GGA-PBEsol run on Co3Sn2Se2 (R-3m) finished: a-axis lattice constant = 5.346 Å, lattice constant c = 13.59 Å
r2SCAN+D3(BJ) run on 1T-SnSe2 (P-3m1), Be substituting for Sn, 1 in 9 finished: substitution energy E_sub = 2.30 eV
HSE run on tetragonal FeIr4Al3 (P4/mmm), neutral Al vacancy (site 2 of 3), 32-atom cell, from the pure elements (remark: doubtful: it includes the strain energy of another functional's geometry) finished: ΔE_f = 2.81 eV
GGA-PBEsol run on (001)-oriented orthorhombic V2Ru surface (Cmcm), 8.4 Å film finished: average DOS within approximately ±0.2 eV of the Fermi level = 1.078 states/eV per atom
r²SCAN run on beta-Ga2Se3 (Cc) finished: a-axis lattice constant = 6.722 Å, cell length b = 11.82 Å, lattice constant c = 6.691 Å; vs experimental value: a = 6.661, b = 11.652, c = 6.649 Å (X-ray powder diffraction, on the paper's own axes)
WC run on cubic ScCoPtGa (F-43m) finished: calculated band gap = 0.00 eV
LDA run on (001)-oriented orthorhombic K2Pd3Te4 surface (Fmmm), 6.7 Å film (remark: doubtful: it includes the strain energy of another functional's geometry) finished: surface energy per unit area = 0.13 J m-2
GW (G0W0 from r2SCAN) run on monoclinic Na3InP2O8 (C2/m), Sn at the P position, 1 in 8 finished: calculated E_LUMO − E_HOMO = 3.035 eV
GGA-PBEsol run on trigonal GaAl5N4P2 (P3m1), neutral interstitial Ga, 36-atom cell, from the pure elements finished: ΔE_f = 2.98 eV
HSE run on monoclinic MgBe2Se3 (Cc) finished: ΔE_f = -1.05 eV atom⁻¹
PET-OMat-S (machine-learned potential) run on (100)-oriented orthorhombic Hf4RhPd surface (Cmmm), 4.6 Å film finished: surface energy per unit area = 1.59 J m-2
MACE-MPA-0+D3(BJ) (machine-learned potential) run on monoclinic Mo3S5Te (Cm) finished: V/N = 19.0 Å³/atom
r²SCAN run on BeGeN2, film, in (110) orientation,, about 7 Å thick (on the ordered crystal's own axes), with Mg for the outermost Be finished: conduction band minimum below the vacuum level = 2.87 eV
HSE run on SrCaSi (P31m), neutral N interstitial, 27-atom cell finished: net spin magnetization integrated over the cell = 1 Bohr magnetons, largest local magnetic moment (spin contribution) = 0.050 Bohr magnetons
MS0 run on tausonite (SrTiO3), Y at the Ti position, 1 in 8 (remark: doubtful) finished: net spin magnetization integrated over the cell = 0.017 Bohr magnetons, largest local magnetic moment (spin contribution) = 0.001 Bohr magnetons
HSE run on (010)-oriented monoclinic Ga2Al2PSb3 surface (Cm), 8.4 Å film finished: mean nearest-neighbour (NN) spacing = 2.501 Å, geometric slab thickness excluding atomic radii = 7.203 Å, minimum interatomic distance = 2.338 Å